{"compound": "SnGe3S4", "space_group": "Pm, no. 6", "system": "using the SnGe3Se4 cell parameters", "method": "N12-SX", "calculated smallest direct gap [eV]": 2.193, "experiment": "Ge0.75Sn0.25S (Pnma): smallest direct gap = 1.43 eV (nanostructure, diffuse reflectance)"}